Calculated properties

Q: What does r²SCAN give for Ho5CuBi3 [P63/mcm, no. 193] (remark: 4f moments left out; the magnetic order is undecided)?
A: The max. atomic moment is 0.15 μB, the saturation magnetic polarisation J_s is 0.00 T, the absolute DOS spin polarization at E_F is 0.00 % and the magnetic energy difference ΔE = E_other − E_FM (lowest-energy other order) is -3 meV per magnetic atom.

Q: What does r²SCAN give for Ni2Pd3 [P4/nmm, no. 129]?
A: The max. atomic moment is 1.08 μB, the saturation magnetic polarisation J_s is 0.47 T, the absolute DOS spin polarization at E_F is 64 % and the magnetic energy difference ΔE = E_other − E_FM (lowest-energy other order) is 6 meV per magnetic atom.

Q: What does r²SCAN+U give for Gd2CrTaO7 [Imma, no. 74] (remark: the magnetic order is undecided)?
A: The max. atomic moment is 6.85 μB, the saturation magnetic polarisation J_s is 0.86 T and the magnetic energy difference ΔE = E_other − E_FM (lowest-energy other order) is -1 meV per magnetic atom.

Q: What does r²SCAN give for ZrCoSb [P-62m, no. 189]?
A: The max. atomic moment is 1.10 μB, the saturation magnetic polarisation J_s is 0.00 T, the absolute DOS spin polarization at E_F is 0.00 % and the magnetic energy difference ΔE = E_other − E_FM (lowest-energy other order) is -20 meV per magnetic atom.

Q: What does r²SCAN+U give for Tl3MnO3 [P-1, no. 2]?
A: The max. atomic moment is 3.20 μB, the saturation magnetic polarisation J_s is 0.00 T and the magnetic energy difference ΔE = E_other − E_FM (lowest-energy other order) is -11 meV per magnetic atom.

Task: estimate the r²SCAN result for Cu6Cr3RhMo4O24 [R-3, no. 148].
Answer: max. atomic moment 2.20 μB, saturation magnetic polarisation J_s 0.09 T and magnetic energy difference ΔE = E_other − E_FM (lowest-energy other order) 25 meV per magnetic atom

Task: estimate the r²SCAN+U result for Mn2Ti3GeO12 [Cmm2, no. 35].
Answer: max. atomic moment 2.60 μB, saturation magnetic polarisation J_s 0.00 T and magnetic energy difference ΔE = E_other − E_FM (lowest-energy other order) -1 meV per magnetic atom

Task: estimate the r²SCAN result for Fe3CoNi4 [I4/mmm, no. 139].
Answer: max. atomic moment 3.01 μB, saturation magnetic polarisation J_s 1.75 T, absolute DOS spin polarization at E_F 41 % and magnetic energy difference ΔE = E_other − E_FM (lowest-energy other order) 138 meV per magnetic atom

Q: What does r²SCAN give for MnCo2Ga3 [P4/mmm, no. 123]?
A: The max. atomic moment is 3.33 μB, the saturation magnetic polarisation J_s is 0.00 T, the absolute DOS spin polarization at E_F is 0.00 % and the magnetic energy difference ΔE = E_other − E_FM (lowest-energy other order) is -9 meV per magnetic atom.

Q: What does r²SCAN give for Mn4Co [I4/mmm, no. 139]?
A: The max. atomic moment is 3.75 μB, the saturation magnetic polarisation J_s is 0.00 T and the absolute DOS spin polarization at E_F is 0.00 %.

Q: What does r²SCAN give for Mn2AsF [I212121, no. 24]?
A: The max. atomic moment is 4.15 μB, the saturation magnetic polarisation J_s is 0.00 T and the magnetic energy difference ΔE = E_other − E_FM (lowest-energy other order) is -179 meV per magnetic atom.

Q: What does r²SCAN give for VW2O6 [P42/mnm, no. 136]?
A: The max. atomic moment is 1.51 μB, the saturation magnetic polarisation J_s is 0.00 T, the absolute DOS spin polarization at E_F is 0.00 % and the magnetic energy difference ΔE = E_other − E_FM (lowest-energy other order) is -32.1 meV per magnetic atom.

Task: estimate the r²SCAN result for CaPr3Zn2 [P4/mmm, no. 123] (remark: 4f moments left out).
Answer: max. atomic moment 0.22 μB, saturation magnetic polarisation J_s 0.00 T, absolute DOS spin polarization at E_F 0.00 % and magnetic energy difference ΔE = E_other − E_FM (lowest-energy other order) -12 meV per magnetic atom

Q: What does r²SCAN+U give for NbMoO4 [P-421m]?
A: The max. atomic moment is 1.70 μB, the saturation magnetic polarisation J_s is 0.00 T and the magnetic energy difference ΔE = E_other − E_FM (lowest-energy other order) is -47 meV per magnetic atom.

Task: estimate the r²SCAN+U result for FeAl3O6 [R3, no. 146] (remark: the magnetic order is undecided).
Answer: max. atomic moment 3.95 μB, saturation magnetic polarisation J_s 0.65 T and magnetic energy difference ΔE = E_other − E_FM (lowest-energy other order) 0.0 meV per magnetic atom

Q: What does r²SCAN+U give for PbBiNiNbO6 [R3, no. 146]?
A: The max. atomic moment is 1.71 μB, the saturation magnetic polarisation J_s is 0.00 T and the magnetic energy difference ΔE = E_other − E_FM (lowest-energy other order) is -3.7 meV per magnetic atom.

Task: estimate the r²SCAN+U result for WBO4 [I41/amd, no. 141].
Answer: max. atomic moment 0.49 μB, saturation magnetic polarisation J_s 0.00 T and magnetic energy difference ΔE = E_other − E_FM (lowest-energy other order) -43 meV per magnetic atom

Q: What does r²SCAN give for MnCrSe2 [C2/m]?
A: The max. atomic moment is 4.35 μB, the saturation magnetic polarisation J_s is 0.00 T and the magnetic energy difference ΔE = E_other − E_FM (lowest-energy other order) is -112 meV per magnetic atom.

Task: estimate the r²SCAN result for Ho3Sc2Al4 [P63/mcm] (remark: 4f moments left out).
Answer: max. atomic moment 0.16 μB, saturation magnetic polarisation J_s 0.05 T, absolute DOS spin polarization at E_F 19 % and magnetic energy difference ΔE = E_other − E_FM (lowest-energy other order) 5 meV per magnetic atom

Q: What does r²SCAN give for Mn2Fe3Ga3 [Pmmm]?
A: The max. atomic moment is 3.16 μB, the saturation magnetic polarisation J_s is 1.52 T, the absolute DOS spin polarization at E_F is 19 % and the magnetic energy difference ΔE = E_other − E_FM (lowest-energy other order) is 34 meV per magnetic atom.

Task: estimate the r²SCAN+rVV10 result for W3Mn [Fm-3m, no. 225].
Answer: max. atomic moment 2.69 μB, saturation magnetic polarisation J_s 0.35 T, absolute DOS spin polarization at E_F 48 % and magnetic energy difference ΔE = E_other − E_FM (lowest-energy other order) 82 meV per magnetic atom

Task: estimate the HSE06 result for Mo2CrHg3B6P12 [P-62m, no. 189].
Answer: max. atomic moment 1.40 μB and saturation magnetic polarisation J_s 0.03 T

Task: estimate the r²SCAN result for LiAgV2Te3 [P63mc, no. 186].
Answer: max. atomic moment 2.62 μB, saturation magnetic polarisation J_s 0.00 T and magnetic energy difference ΔE = E_other − E_FM (lowest-energy other order) -91 meV per magnetic atom

Task: estimate the r²SCAN result for YFe3 [R-3m].
Answer: max. atomic moment 2.69 μB, saturation magnetic polarisation J_s 1.20 T, absolute DOS spin polarization at E_F 47 % and magnetic energy difference ΔE = E_other − E_FM (lowest-energy other order) 92 meV per magnetic atom
As measured, it has an ordered moment of 1.77 μB (polycrystal, for Fe, 2 K, mean over Fe sites) and a net moment of 1.22 μB/atom (at a low temperature).

Q: What does r²SCAN+U give for KVO2 [C2/m, no. 12]?
A: The max. atomic moment is 1.53 μB, the saturation magnetic polarisation J_s is 0.00 T and the magnetic energy difference ΔE = E_other − E_FM (lowest-energy other order) is -15 meV per magnetic atom.

Task: estimate the r²SCAN+U result for Ba3Mn7O10 [Pmmm].
Answer: max. atomic moment 4.22 μB, saturation magnetic polarisation J_s 0.00 T and magnetic energy difference ΔE = E_other − E_FM (lowest-energy other order) -81 meV per magnetic atom

Task: estimate the r²SCAN result for Mn4FeAs4 [I4/m, no. 87].
Answer: max. atomic moment 3.46 μB, saturation magnetic polarisation J_s 0.00 T, absolute DOS spin polarization at E_F 0.00 % and magnetic energy difference ΔE = E_other − E_FM (lowest-energy other order) -43 meV per magnetic atom

Task: estimate the r²SCAN result for Li2Ca6Sc4O11 [Pmmm] (remark: the magnetic order is undecided).
Answer: max. atomic moment 0.33 μB, saturation magnetic polarisation J_s 0.07 T, absolute DOS spin polarization at E_F 70 % and magnetic energy difference ΔE = E_other − E_FM (lowest-energy other order) 0.0 meV per magnetic atom

Q: What does r²SCAN+U give for CuTa2O6 [P21/c]?
A: The max. atomic moment is 0.74 μB, the saturation magnetic polarisation J_s is 0.00 T and the magnetic energy difference ΔE = E_other − E_FM (lowest-energy other order) is -2 meV per magnetic atom.

Q: What does r²SCAN give for ZrAg2 [I4/mmm, no. 139]?
A: The max. atomic moment is 0.37 μB, the saturation magnetic polarisation J_s is 0.00 T, the absolute DOS spin polarization at E_F is 0.00 % and the magnetic energy difference ΔE = E_other − E_FM (lowest-energy other order) is -7 meV per magnetic atom.

Q: What does r²SCAN give for Ti3Bi [Pm-3n]?
A: The max. atomic moment is 0.62 μB, the saturation magnetic polarisation J_s is 0.41 T, the absolute DOS spin polarization at E_F is 2 % and the magnetic energy difference ΔE = E_other − E_FM (lowest-energy other order) is 16 meV per magnetic atom.

Task: estimate the r²SCAN result for Sc2TcNi [P4/mmm] (remark: the magnetic order is undecided).
Answer: max. atomic moment 0.30 μB, saturation magnetic polarisation J_s 0.06 T, absolute DOS spin polarization at E_F 24 % and magnetic energy difference ΔE = E_other − E_FM (lowest-energy other order) 0.0 meV per magnetic atom